Computed values

crystal  space group  system  method  remark  result  measured
Na2PdC2  P-3m1  -1.2% biaxial strain in the (0001) plane  DFT-PBEsol  doubtful  m_h* (harmonic average over directions) 0.750 m0  -
WMoTe4  Pmma  -  rVV10  -  heat of formation -0.08 eV/atom  -
trigonal Al₃AsPSb  P3m1  -  PET-OMAD-S (machine-learned potential)  -  isotropic shear modulus μ (Hill approximation) 32.69 GPa; VRH Young's modulus 83.71 GPa; elastic constant C11 108.8 GPa; elastic constant C12 41.97 GPa; elastic constant C13 34.97 GPa; elastic constant C33 130.8 GPa  -
kagome LuMn6Sn6  P6/mmm  -  DFT (LDA)  -  total magnetic moment per atom 0.95 μB per atom  -
trigonal ordered In₀.₅Ga₀.₅N  P3m1  ε_[0001] = -0.5%, uniaxial  PBE+D3(BJ)  -  calculated band gap 0.31 eV  In0.5Ga0.5N (alloy, wurtzite, P63mc): band gap 1.75 eV (film, 295 K, optical absorption)
tetragonal HfO₄Sn  P4̄2₁m  ε_[110] = +3%, uniaxial  DFT-r2SCAN  -  m_h* (harmonic average over directions) 1.744 m0; ΔE vs. the undeformed cell 12.14 meV/atom; tension-positive uniaxial stress 10.66 GPa  -
A7 antimony  -  (0001) biaxial strain, ε = +1%  r2SCAN+D3(BJ)  doubtful  DOS near E_F (about ±0.2 eV) 0.080 states/eV per atom  -
cubic rubidium lead trichloride  -  at 2 GPa  DFT-PBE  -  volume 34.4 A^3/atom  -